Calculated properties

Calculations on dizinc stannate (Zn2SnO4) (No. 148) with DFT (r2SCAN) yield a cell volume per atom of 13 A^3/atom.
With DFT (r2SCAN), we obtain for Na2MnCl4(0 0 1) (No. 55) a surface formation energy of 0.3 J/m2.
Calculations on Sr4CaO5 (I4/m) with r2SCAN0 yield a calculated minimum vertical gap between the valence and conduction bands of 6.04 eV, a density of 4.79 g/cc and a ΔE vs. competing phases of 20 meV/atom.
Calculations on La5Si2Bi2 (No. 64) with r2SCAN+rVV10 yield a shear modulus G of 22 GPa and a tensile modulus of 58 GPa.
With hybrid DFT (HSE06), we obtain for double perovskite barium indium tantalate (temperature: 300) a κL,c (300 K, BTE, HSE06) of 5.56 W/m-K.
With DFT (r2SCAN), we obtain for Ca5Si2N6 (No. 12) a cell volume per atom of 14 A^3/atom. When it is measured, the volume is 14.34 Å³/atom (293 K, diffraction).
With hybrid DFT (HSE06), we obtain for CuPN2 (I-42d) a net spin moment of 0.0 Bohr magnetons per atom.
With DFT (PBEsol), we obtain for Pb2SeS (No. 166) (temperature: 300) a phonon thermal conductivity κph in the best heat-conducting direction at 300 K (Boltzmann transport, PBEsol functional) of 1.69 W/m-K, an average lattice thermal conductivity of the isotopically pure crystal at 300 K (BTE, PBEsol) of 1.56 W/m-K, a PBEsol-BTE ratio of four-phonon to total scattering for heat-transporting modes at T = 300 K of 15.9 %, a PBEsol BTE phonon MFP at 50% thermal conductivity accumulation at 300 K of 6.3 nm, a PBEsol lattice thermal conductivity κa at T = 300 K from the Peierls–Boltzmann equation of 1.48 W/m-K and a PBEsol phonon thermal conductivity in the b direction at 300 K from Boltzmann transport theory of 1.48 W/m-K.
Calculations on SbOF (Pbca) with TASK yield a calculated band gap of 4.8 eV.
With DFT (r2SCAN), we obtain for BaGeS3 (No. 14) a total (electronic + ionic) dielectric constant of 13.
With DFT (r2SCAN), we obtain for Hg2GeSiP4(1 0 3) (No. 82) (remark: may be polar) a surface formation energy of 0.7 J/m2.
With r2SCAN+rVV10, we obtain for BiZn2VO6 (P-1) an E_f of -2.0 eV/atom.
Calculations on Fe13Zn3 (Amm2) with DFT (r2SCAN) yield a net spin moment of 2.1 Bohr magnetons per atom.
With r2SCAN+rVV10, we obtain for the (001) surface of AgIn3P2Se2 (P-4m2) a surface formation energy of 0.3 J/m2.
Calculations on ZrSeS2 (No. 11) with r2SCAN+rVV10 yield a cell volume per atom of 22 A^3/atom.
Calculations on Hf2Ag(1 0 7) (No. 139) with DFT (r2SCAN) yield a surface formation energy of 1.8 J/m2.